tetragonal Y2BiO2 (No. 139) | LDA | atomic volume 19 Å3/atom
orthorhombic BaSe2Mo2O11 (No. 36), +0.75% (010) biaxial strain | optB88-vdW | atomic volume 16 Å3/atom
tetragonal TaPdAg (No. 107) | HSE | atomic volume 16 Å3/atom
rhombohedral Fe3Ni5 (No. 166), pressure: 2.5 GPa | PET-OMat-S (machine-learned potential) | atomic volume 10 Å3/atom
HgTlN3O6 (R3) | r²SCAN | atomic volume 15 Å3/atom
zinc-blende HgSe (F-43m) | MS0 | atomic volume 29 Å3/atom; vs experiment: volume = 28.15 Å³/atom (diffraction)
La2CuO4 (Cmce), +2% biaxial strain in the (001) plane | GGA-PBEsol | atomic volume 14 Å3/atom; vs experiment: unstrained La2CuO4 (Cmce): volume = 13.63 Å³/atom (diffraction)
orthorhombic Ta2MoO8 (No. 35) | PET-OMat-S (machine-learned potential) | atomic volume 14 Å3/atom
rhombohedral krypton (No. 166) | vdW-DF3-opt1 | atomic volume 42 Å3/atom
rhombohedral Te2Se (No. 160), -1.2% (0001) biaxial strain | HSE06+D3 | atomic volume 30 Å3/atom
WVSSe3 (P3m1) | r2SCAN+rVV10 | atomic volume 20 Å3/atom
orthorhombic SrH2F4 (No. 70) | GGA-PBEsol | atomic volume 12 Å3/atom
tetragonal YTaN2O (No. 99), pressure: 2.5 GPa | GGA-PBEsol | atomic volume 13 Å3/atom
Sr4Pd2Au (R3m), R3m order with 75% unlike pairs | r²SCAN | atomic volume 30 Å3/atom
SnGe14Si (P3m1) | LDA | atomic volume 23 Å3/atom
FePd4 (I4/m), spins parallel | AM05 | atomic volume 14 Å3/atom
ScZrBi (I4/mmm) | optPBE-vdW | atomic volume 25 Å3/atom
monoclinic BaSrGeAs2 (No. 4), -0.75% (001) biaxial strain | MACE-MPA-0 (machine-learned potential) | atomic volume 30 Å3/atom
rhombohedral V3Cr3Ge2 (No. 155), +1.6% (0001) biaxial strain | PET-OMat-S (machine-learned potential) | atomic volume 13 Å3/atom
Sr4TlV3O12 (I4/mmm) | PBE+U | atomic volume 13 Å3/atom
trigonal NaCaSbCl6 (No. 149) | MACE-MPA-0+D3(BJ) (machine-learned potential) | atomic volume 28 Å3/atom
tetragonal TbOF (No. 129) | GGA-PBEsol | atomic volume 12 Å3/atom
MnNi3Te2Se2 (Cmm2) | SevenNet-l3i5 (machine-learned potential) | atomic volume 20 Å3/atom
cubic perovskite BaRuO3 (Pm-3m), at 12 GPa | GGA-PBEsol (remark: doubtful) | atomic volume 12 Å3/atom; vs experiment: BaRuO3 (R-3m) at ambient pressure: volume = 13.78 Å³/atom (diffraction)